First-principles data

dolomite (CaMgC2O6) by HSE06@PBE -> calculated bandgap energy 7.27 eV
tetragonal WMoC (I-4m2) by DFT (LDA) -> mean atomic volume 12.0 Å³/atom
rhombohedral AlTiCN (R3m) by DFT-PBEsol -> second-order elastic constant C33 517.6 GPa, second-order elastic constant C44 134.4 GPa, Drude plasma energy ħω_p averaged over directions 1.664 eV, in-plane Drude plasma frequency 1.541 eV, intraband plasma frequency ω_p (E ∥ c) 1.885 eV, product of resistivity and electron mean free path, averaged over directions 64.81 10⁻¹⁶ Ω m²
zinc-blende CdS (F-43m), +4.5% biaxial strain in the (001) plane by PET-OMAD-S (machine-learned potential) (remark: doubtful) -> mean κ_lat (T = 300 K) 16.12 W/(m·K), 300 K lattice thermal conductivity (LTC) transverse to the c axis 17.17 W/(m·K), c-axis component of the lattice thermal conductivity tensor at 300 K 14.02 W/(m·K), κ_l,avg (300 K, no isotope scattering) 16.91 W/(m·K); vs lab value: CdS (phase not stated): thermal conductivity = 20 W/(m K) (along c, 300 K, impurities at least 1e16 cm-3); unstrained CdS (P63mc): thermal conductivity = 20 W/(m K) (283 K, handbook value); unstrained CdS (greenockite, P63mc): thermal conductivity = 14 W/(m K) (in the basal plane)